First-principles data

In₂Al₄P₃Sb₃ (P3m1, #156) (-2% isotropic strain within the (112̄0) plane) was studied in r2SCAN, where its a-axis lattice constant equals 4.162 Å, its c equals 20.31 Å, its D_calc equals 4.264 g/cm3, its average nearest-neighbor distance equals 2.472 Å, its shortest Al–X distance (X in the first shell) equals 2.336 Å and its d_max from Al to its first coordination shell equals 2.627 Å.

When unstrained InSe (P-6m2) is measured, a = 4.005, c = 16.64 Å (X-ray diffraction). When unstrained InSe (phase not stated) is measured, the density is 5.55 g/cm³. Within HSE06+D3, ε-InSe (P6̄m2, #187) (+1.6% [0001] uniaxial strain) is found to have an a-axis lattice constant of 4.025 Å, a c of 17.39 Å, a D_calc of 5.277 g/cm3, an average nearest-neighbor distance of 2.640 Å, a shortest Se–X distance (X in the first shell) of 2.640 Å and a d_max from Se to its first coordination shell of 2.640 Å.

Heusler NbRu₂Ga was studied in r2SCAN, where its a-axis lattice constant equals 6.157 Å, its D_calc equals 10.38 g/cm3, its average nearest-neighbor distance equals 2.666 Å and its average distance from Ga to its 8 nearest neighbors equals 2.666 Å.

Within r2SCAN, Mg2RuGa3 (R-3m) is found to have an a-axis lattice constant of 5.235 Å, a c of 12.43 Å, a D_calc of 6.062 g/cm3, an average nearest-neighbor distance of 2.688 Å, a shortest Ga–X distance (X in the first shell) of 2.564 Å and a d_max from Ga to its first coordination shell of 3.081 Å.